DFT results

Compound, Symmetry, Case, Theory, Remark, Result, measured
AuAg, P2₁/m, -, HSEsol, -, density of states N(E) averaged over approximately EF ± 0.2 eV 0.240 states/eV per atom; mean carrier speed at the Fermi energy 12.78 10⁵ m/s, -
W₂B, I4/mcm, +1.8% shear strain between [001] and [100], r²SCAN+SOC, -, computed band-gap energy 0.00 eV, "unstrained W2B (I4/mcm): band gap = 0 eV (a metal, no gap)"
NaS, Cmce, +1.5% shear strain between [100] and [010], HSE06, -, CBM effective mass 0.62 mₑ, -
TiPt₇, P6̄m2, -, PET-OMat-S (machine-learned potential), -, bulk modulus K 235 GPa, -
EuPt₅, P6/mmm, -, v2-sregTM, doubtful, density of states N(E) averaged over approximately EF ± 0.2 eV 1.681 states/eV per atom, -
MgZnNa4Si2Se8, Amm2, at 3 GPa, mBJ, -, CBM effective mass 0.38 mₑ, -
Cu₃In₂Bi, Amm2, -, SevenNet-0 (machine-learned potential), -, lowest ω_opt(Γ) (< 0 if imaginary) 24.34 1/cm, -
LuFeGe₂, Cmcm, -, HSE06, -, volume per atom 17.2 Å³ per atom, -
CuAl2-type Mo₂B, -, -, LDA, -, density of states N(E) averaged over approximately EF ± 0.2 eV 0.712 states/eV per atom, -
PtZrSe3Te, Pm, on the lattice of HfZrSe3Te, r²SCAN+rVV10, -, average nearest-neighbor distance ⟨dNN⟩ 2.600 Å; ⟨d⟩ from the Pt site to its 6 NNs 2.613 Å, -
Ga3Al2P2Sb3, I-4m2, -, MACE-MPA-0 (machine-learned potential), -, modulus of rigidity (Hill average) 30.97 GPa; Young's modulus (Voigt–Reuss–Hill average) 79.51 GPa; C11 104.2 GPa; C12 28.00 GPa; C13 49.06 GPa; C33 90.72 GPa, -
Zr₃PO, R3̄, -, SevenNet-0 (machine-learned potential), -, bulk modulus K 190 GPa, -
ordered ReSSe₀.₅Te₀.₅, -, "freestanding sheet, on the lattice of W2S2SeTe", HSEsol, doubtful: this k-mesh is coarse for a metal, work function 5.05 eV, -
BaRhO6Br, P312, -, MACE-MPA-0+D3(BJ) (machine-learned potential), -, lowest ω_opt(Γ) (< 0 if imaginary) -91.51 1/cm, -
tetragonal LaVO4, I41/amd, -, HSE06, -, computed band-gap energy 4.65 eV, "LaVO4 (monoclinic monazite, P21/c): band gap = 3.4 eV (powder, 300 K, diffuse reflectance)"
Mg₂Zn₅O₇, Imm2, Imm2 order with 48% unlike pairs, HSE06, -, ΔEf -1.89 eV per atom, -
TaSnS₂Se₂, P3̄m1, -, vdW-DF, -, density of states N(E) averaged over approximately EF ± 0.2 eV 0.399 states/eV per atom, -
Bi₂GeO₅, Cmc2₁, -2.4% uniaxial strain along [010], HSE06, -, computed band-gap energy 3.84 eV, "Bi2GeO5 (orthorhombic, Cmc21): optical gap = 3.35 eV (powder, nanostructure, from absorption edge near 370 nm, nanosheet microflowers, UV-vis diffuse reflectance)"
TiBi₂FeO₆, R3̄, "+3% biaxial strain in the (0001) plane, other dimensions held", r2SCAN, -, average nearest-neighbor distance ⟨dNN⟩ 2.086 Å; min. Fe–1NN distance 2.204 Å; longest Fe–X distance (X = first-shell neighbor) 2.204 Å, -
beta-SbO₂, C2/c, -, PBEsol, -, static k value 20.8, SbO2 (Pna21): static permittivity = 10.1 (at about 2 MHz)
Co₂PtSiGe, Amm2, at 6 GPa, PBEsol+DMFT, -, computed band-gap energy 0.00 eV, -
Hf₂GaN, R3̄m, -1.5% uniaxial strain along [11-20], PBEsol, -, density of states N(E) averaged over approximately EF ± 0.2 eV 0.339 states/eV per atom; mean carrier speed at the Fermi energy 5.155 10⁵ m/s; total energy per atom referenced to zero strain 2.715 meV per atom; uniaxial tensile stress (negative in compression) -3.780 GPa, -
D022-MgAl₃, I4/mmm, -, HSE06, -, computed band-gap energy 0.00 eV, -
Fe₃GaSn₂, P6/mmm, -, PBEsol, not the ground state, lattice parameter a 5.062 Å; c lattice constant 4.396 Å; ρ_calc 8.082 g/cm3; average nearest-neighbor distance ⟨dNN⟩ 2.567 Å, -